DFT results

Task: estimate the r2SCAN+D3(BJ) result for Ge7Si (space group Cm) (+6.75% shear strain between [100] and [010]) (remark: doubtful: the gap is so narrow that the bands may be crossed or inverted).
Answer: calculated band-gap energy 0.1 eV

Task: estimate the DFT-HSE06 result for tetragonal HfO2.
Answer: calculated direct band gap 6.495 eV
In experiments on HfO2 (monoclinic, P21/c), the smallest direct gap is 5.61 eV (powder, 300 K, diffuse reflectance).

Q: What does rigid-ion Morse (force field) give for ordered Ge0.5Si0.5O2 (space group Cmmm) (-3% biaxial strain in the (001) plane, other dimensions held)?
A: The E_strained − E_unstrained is 35.43 meV/atom and the average of the two in-plane principal stresses (tension taken as positive) is -23.29 GPa.

Task: estimate the DFT-HSE06 result for TaO (space group R-3m).
Answer: lowest zone-center optical phonon frequency (negative if imaginary) 195.5 cm^-1

Task: estimate the DFT-r2SCAN result for V2Co3 (space group I4/mmm) (remark: without LO-TO splitting).
Answer: ω_max(Γ) 295 cm^-1

Q: What does PET-MAD-S 1.6 (machine-learned potential) give for CuLiAuPSe4 (space group I-4) (+1% uniaxial strain along [001])?
A: The atomic volume is 22 Å³ per atom.

Q: What does TM give for MoSe2 (space group P4_2/mnm)?
A: The calculated band-gap energy is 0.0 eV.
Experiment gives MoSe2 (layer-type, P63/mmc) a band gap of 1.1 eV.

Task: estimate the WC result for scheelite-type ScVO4 (space group I41/a) (-1.5% biaxial strain in the (001) plane).
Answer: atomic volume 10 Å³ per atom
Measurements on unstrained ScVO4 (I41/amd) find a volume of 11.79 Å³/atom (296 K, diffraction).

Q: What does CHGNet 0.3.0 (machine-learned potential) give for Zn2BeS3 (space group P3m1) (at 1 GPa) (remark: without LO-TO splitting)?
A: The ω_max(Γ) is 575 cm^-1.

Q: What does PET-OMAD-S (machine-learned potential) give for L12 Rh3Ta (-3.6% uniaxial strain along [110], other dimensions held)?
A: The E_strained − E_unstrained is 31.57 meV/atom and the stress along the uniaxial loading direction (positive for tension) is -21.23 GPa.

Task: estimate the SOGGA result for AlCuPdRh (space group F-43m) (remark: without LO-TO splitting).
Answer: ω_max(Γ) 301 cm^-1

Task: estimate the DFT (LDA) result for InNaLi2Cl6 (space group R3).
Answer: calculated band-gap energy 3.5 eV

Q: What does AM05 give for RuMgO4F (space group C2/m)?
A: The magnetic moment per atom is 0.1 μB/atom.

Q: What does DFT-r2SCAN give for CoGe2 (space group Fm-3m)?
A: The ρ_calc is 7.718 g/cm³, the mean nearest-neighbor separation is 2.425 angstrom, the unit-cell edge length a is 5.601 angstrom and the minimum pair distance r_min around Co sites is 2.425 angstrom.
Measurements on CoGe2 (face-centered orthorhombic) find a density of 7.5 g/cm³.

Task: estimate the mBEEF result for reidite-type HfSiO4.
Answer: atomic volume 10 Å³ per atom
As measured, HfSiO4 (I41/amd) has a volume of 10.73 Å³/atom (diffraction).

Q: What does DFT-PBEsol give for HfSi4C5 (space group P3m1)?
A: The atomic volume is 11 Å³ per atom.

Q: What does r2SCAN+D3(BJ)-ATM give for Cd2Zn5S7 (space group R3m)?
A: The electron band mass is 0.19 m_0.

Task: estimate the HSE12s result for AlIr2DyCa (space group C2).
Answer: magnetic moment per atom 1.0 μB/atom

Q: What does PBEsol+DMFT give for CrAsSiO (space group P4/nmm)?
A: The calculated band-gap energy is 0.0 eV.

Q: What does rMS-RPBEl give for Cd3Pb2STe4 (space group R3m)?
A: The electron band mass is 0.20 m_0.

Q: What does PET-OMat-S (machine-learned potential) give for B2PSb (space group R3m)?
A: The directionally averaged lattice thermal conductivity κL at 300 K is 134.0 W m-1 K-1, the lattice contribution to the thermal conductivity normal to the c axis at 300 K is 142.6 W m-1 K-1, the c-axis lattice thermal conductivity at 300 K is 116.9 W m-1 K-1 and the Tr(κL)/3 at 300 K with zero isotopic mass variance is 156.7 W m-1 K-1.

Q: What does HSE06+D3(BJ) give for In2Bi2S5 (space group P-3m1) (on the lattice of In2Bi2Se5)?
A: The calculated band-gap energy is 0.0 eV.

Task: estimate the rev-vdW-DF2 result for ScRhTe (space group F-43m) (+2.25% biaxial strain in the (001) plane).
Answer: E_strained − E_unstrained 10.86 meV/atom and average of the two in-plane principal stresses (tension taken as positive) 3.601 GPa

Task: estimate the Stillinger-Weber (force field) result for ordered ZnS0.2Te0.8 (space group Imm2).
Answer: atomic volume 27 Å³ per atom

Task: estimate the OFR2 result for CrTi4 (space group I4/m) (remark: doubtful: it includes the strain energy of another functional's geometry).
Answer: heat of formation 0.0 eV/atom

Q: What does CAM-B3LYP give for AgScSr2O4 (space group P4/mmm) (on the lattice of Ba2ScAgO4)?
A: The calculated band-gap energy is 6.3 eV.

Task: estimate the MS0 result for Ca3SeTe2 (space group P-3m1).
Answer: electron band mass 0.39 m_0

Task: estimate the DFT-PBEsol result for Mg8Se5S3 (space group I4/mmm).
Answer: atomic volume 19 Å³ per atom

Q: What does DFT-r2SCAN give for InSb3N2As2 (space group P3m1)?
A: The hole effective mass (harmonic mean over directions) is 0.214 m_0.

Task: estimate the PET-OMat-S (machine-learned potential) result for MnCd3Se4 (space group R3m) (remark: not the ground state).
Answer: lowest zone-center optical phonon frequency (negative if imaginary) 27.73 cm^-1

Q: What does DFT-HSE06 give for 4H-Ag (+2% biaxial strain in the (0001) plane, other dimensions held)?
A: The calculated band-gap energy is 0.0 eV.
In experiments on unstrained Ag (Fm-3m), the band gap is 0 eV (a metal, no gap).

Q: What does WC give for rock-salt NaCl (space group Fm-3m) (+0.8% biaxial strain in the (110) plane)?
A: The calculated band-gap energy is 5.0 eV.
When unstrained NaCl (rock-salt, Fm-3m) is measured, the band gap is 8.5 eV (approximate).